DFT results

compound, functional, remark, maximum local spin moment [Bohr magnetons], lab value
CrVO4-type iron orthovanadate, PBE+U, not the ground state, 4.226, "FeVO4 (P-1): ordered moment = 4.51 μB (for Fe, the largest of three sites, along the ellipse's major axis, at 2 K, by neutron diffraction)"